First-principles data

BaMnSb2 (I4/mmm); PBEsol; volume per atom 30.3 Å^3/atom; vs lab value: volume = 31.22 Å³/atom (diffraction)
HfTiB₂ (Pmc2₁, no. 26); PET-OMat-S (machine-learned potential); volume per atom 11.9 Å^3/atom
hcp copper; GFN1-xTB (tight binding); volume per atom 14.0 Å^3/atom; vs lab value: Cu (Fm-3m): volume = 11.49 Å³/atom (180 K, diffraction)
HgSiN₂ (P3m1, no. 156), at p = 10 GPa; PBE; volume per atom 11.9 Å^3/atom
AgCuAl2 (P2/m), -1.2% biaxial strain in the (001) plane; EAM (force field) (remark: doubtful: it relaxed to a cell whose proportions differ from the given one's by over 8%); volume per atom 15.4 Å^3/atom
YAl₅N₆ (P3̄m1, no. 164); rev-vdW-DF2; volume per atom 9.4 Å^3/atom
hexagonal zinc telluride (P6₃mc, no. 186); LDA; volume per atom 28.0 Å^3/atom; vs lab value: volume = 27.59 Å³/atom (diffraction)
TlVCSn (P3m1, no. 156); PBE; volume per atom 20.8 Å^3/atom
La₂RuTiO₆ (Fm3̄m, no. 225), at p = 5 GPa; LDA; volume per atom 11.4 Å^3/atom
In₄O₄SeS (P6̄m2, no. 187), (0001)-plane biaxial strain: +0.5%; LDA; volume per atom 14.9 Å^3/atom
Zn₃S₂Te (I4̄m2, no. 119), (001)-plane biaxial strain: -4.5%; LDA; volume per atom 20.4 Å^3/atom
anatase TiO2 (I41/amd), +0.5% biaxial strain in the (110) plane; RPBE; volume per atom 12.0 Å^3/atom; vs lab value: unstrained TiO2 (I41/amd): volume = 11.35 Å³/atom (298 K, diffraction)